[HSE06@PBE] vacancy-ordered double perovskite Rb2SnCl6 (#225), point defect Cl_Sn×, 36-site supercell (remark: doubtful): theoretical largest eigenvalue gap in the neighborhood of the Fermi level = 1.389 eV; vs experimental value: undoped Rb2SnCl6 (Fm-3m): optical gap = 4.42 eV (powder, diffuse reflectance)
[r2SCAN meta-GGA] TiAlAs (#43), point defect Ta_Ti, biaxially strained by +2.4% in the ordered crystal's own (001) plane, 1 out of 8: near-Fermi-level density of states (DOS, window half-width ≈ 0.4 eV) = 0.307 states/eV per atom
[DFT (PBE)] Cd2ZnSSe2 (#119): E_form = -0.66 eV/atom
[rVV10] ordered Ga0.6Al0.4As (#8): theoretical largest eigenvalue gap in the neighborhood of the Fermi level = 0.537 eV, theoretical energy separation between the highest filled and lowest empty states = 0.537 eV; vs experimental value: Ga0.6Al0.4As (alloy, F-43m): band gap = 1.92 eV (film, 296 K, band-edge photoluminescence peak energy, composition by AES)
[r2SCAN+SOC] orthorhombic PtSi (Pnma), Ag substituting for Pt, 25% Ag: near-Fermi-level density of states (DOS, window half-width ≈ 0.4 eV) = 0.293 states/eV per atom
[PBE+D3(BJ)] beta-brass (CuZn) (#221), (110) facet, 8.2 Å thin film: near-Fermi-level density of states (DOS, window half-width ≈ 0.2 eV) = 0.340 states/eV per atom
[DFT (PBEsol)] rutile-type SiO2 (101), 9.0 Å thin film: electron affinity = 3.21 eV; vs experimental value: SiO2 (amorphous): electron affinity = 0.9 eV (300 K, approximate)
[r2SCAN+rVV10] Li6SbBi (#166), point defect Te_Bi, -0.5% equibiaxial strain in (0001) ∥ cubic {111}, replacing 1 in every 4 (remark: doubtful: it includes the strain energy of another functional's geometry): substitution energy E_sub = -0.28 eV
[DFT (PBE)] Au4N3F3 (#5): volume = 15.5 Å³/atom
[DFT (PBEsol)] InTe, point defect Sn_In in a sheet, site fraction 1/18: unit-cell parameter a = 4.301 Å, thickness excluding van der Waals radii = 5.615 Å, average bond length at the dopant site (4 nearest neighbors) = 2.908 Å, change in the in-plane area per atom = 0.542 %
[HSE06@PBE] BPC2 (110) (#17), 8.6 Å thin film: theoretical band gap = 0.86 eV
[DFT (PBEsol)] NaSrAs (#189), point defect V_Sr×, 27-site supercell (remark: doubtful: the moment doesn't fit the electron count, so bands are partly filled on this k-mesh): cell spin magnetic moment = 0.604 μ_B, maximum local spin moment = 0.045 μ_B
[DFT (PBE)] HgSbAsO6 (#149) (remark: doubtful): εs = 14.9
[DFT (PBE)] zincblende SnC (110) (#216), 7.2 Å layer with hydrogen surface passivation: electron affinity = 2.58 eV
[rSCAN] hexagonal-diamond Ge (P63/mmc), (10-10) surface, 10.4 Å film, hydrogen-capped: electron affinity = 3.57 eV
[DFT (PBEsol)] In2PSb (R-3m), (11-20) surface, 6.0 Å film: WF = 4.16 eV
[DFT (PBE)] C15 ZrMo2 (Fd-3m), neutral Mo-on-Zr antisite, 24-atom cell, Zr-rich: defect formation enthalpy ΔHf = 1.82 eV
[r2SCAN meta-GGA] GaAlNAs (#156), point defect V_As×, 36-site supercell: near-Fermi-level density of states (DOS, window half-width ≈ 0.4 eV) = 0.097 states/eV per atom
[DFT (PBEsol)] ZrSnO4 (001) (#141), 5.2 Å thin film: surface energy per unit area = 2.05 J/m^2
[DFT (PBE)] Nb2CN (010) (#12), 4.7 Å thin film: surface energy per unit area = 2.65 J/m^2
[PBE+D3(BJ)] InSbSeTe2 (R3m), sheet, 1 layer: E_form = -0.16 eV/atom
[DFT (PBEsol)] alpha-BeBr2: average high-frequency dielectric constant = 3.136, long-wavelength index of refraction (isotropic average) = 1.771
[r2SCAN meta-GGA] HfMoN2 (11-20) (#187), 7.4 Å thin film: near-Fermi-level density of states (DOS, window half-width ≈ 0.2 eV) = 0.635 states/eV per atom
[PBE+D3(BJ)] BiInSb2Te6 (#8): unit-cell parameter a = 20.00 Å, length of lattice vector b = 4.306 Å, lattice parameter c = 7.429 Å, ρ = 6.976 g/cm³, mean nearest-neighbor separation = 3.012 Å, lattice parameter β (conventional cell) = 97.42 °
[SevenNet-0+D3(BJ) (machine-learned potential)] Na4SeSO8 (#22), point defect F_O (4-fold site), site fraction 1/16: substitution energy E_sub = -0.66 eV
[DFT (PBE)] rocksalt ScN (110), 12.8 Å thin film: surface energy per unit area = 2.64 J/m^2
[r2SCAN meta-GGA] CdO (001) (#225), 9.4 Å thin film: surface energy per unit area = 0.77 J/m^2; vs experimental value: CdO (Fm-3m): mean surface energy = 0.5 J/m² (rough surface enthalpy from heat of dissolution of powder, heat of solution calorimetry)
[DFT (PBEsol)] In2GeSiO7 (#8): compression modulus = 132 GPa
[DFT (PBEsol)] InGa2N3 (P3m1), Ge substituting for Ga (site 3 of 4), 1 in 12: unit-cell parameter a = 3.293 Å, lattice parameter c = 16.30 Å, average bond length at the dopant site (4 nearest neighbors) = 1.921 Å, lattice volume change on a per-atom basis = 0.491 %
[DFT-LDA] YCl (R-3m), sheet, 1 layer: WF = 5.05 eV
[r2SCAN meta-GGA] ordered TiSe0.5S0.5 (#44): mean magnitude of the group velocity on the Fermi surface = 2.336 10⁵ m/s
[Stillinger-Weber (force field)] ordered Hg0.5Cd0.5Te (#115): elastic modulus C44 = 20.36 GPa, VRH Poisson's ratio = 0.323, vL (polycrystal) = 3.059 km s⁻¹, transverse wave speed cT in a polycrystalline solid = 1.565 km s⁻¹, θD from elastic constants = 161.3 K